Simulation summary

We ran HSE06 on MoCeBa₂O₆ (Fm3̄m) and found that its calculated smallest direct gap is 0.96 eV. When NaH2PO4 (Fdd2) is calculated with evGW0 from r²SCAN, the minimum direct band gap (evGW0) is 9.97 eV. We ran r2SCAN on VClF₂ (P4₂/mnm) and found that its formation energy is -2.69 eV/atom. When TiLi₂F₆ (P4₂/mnm) is calculated with the RPA on the volume (on PBEsol's orbitals), the V_0 (RPA) is 10.62 Å^3/atom. Experimentally, it has a volume of 10.64 Å³/atom (diffraction). We ran r2SCAN on Na2Rh3PdB4 (C222) and found that its formation energy is -0.30 eV/atom. When smithsonite (ZnCO₃) (R3̄c) is calculated with r2SCAN, the K_0 is 136 GPa. Experiment gives it a bulk modulus of 124 GPa. When Li2SiS3 (Cmc21) is calculated with r²SCANh, the formation energy is -1.23 eV/atom. When NaTl2InSe4 (I422) is calculated with r2SCAN, the ρ_calc is 6.56 g/cm3 and the cohesive energy (E_coh) is 2.69 eV/atom. We ran r2SCAN on Ir₄GdB (P6/mmm) and found that its magnetic moment is 1.16 μ_B/atom. When Na₂C₂ (I4₁/amd) is calculated with DD-r²SCANH, the calculated energy band gap is 6.85 eV. We ran r²SCAN+rVV10 on ordered Rb₀.₅Li₁.₅S (P3̄m1) and found that its magnetic moment is 0.00 μ_B/atom. When CsRuO3 (P-6m2) (temperature: 800) is calculated with PET-OMat, the average linear CTE (300–800 K, MD with a universal MLIP) is 35.0 10⁻⁶/K and the difference between the highest and lowest axial thermal expansion coefficients over 300–800 K from molecular dynamics with a universal machine-learning potential is 40.2 10⁻⁶/K.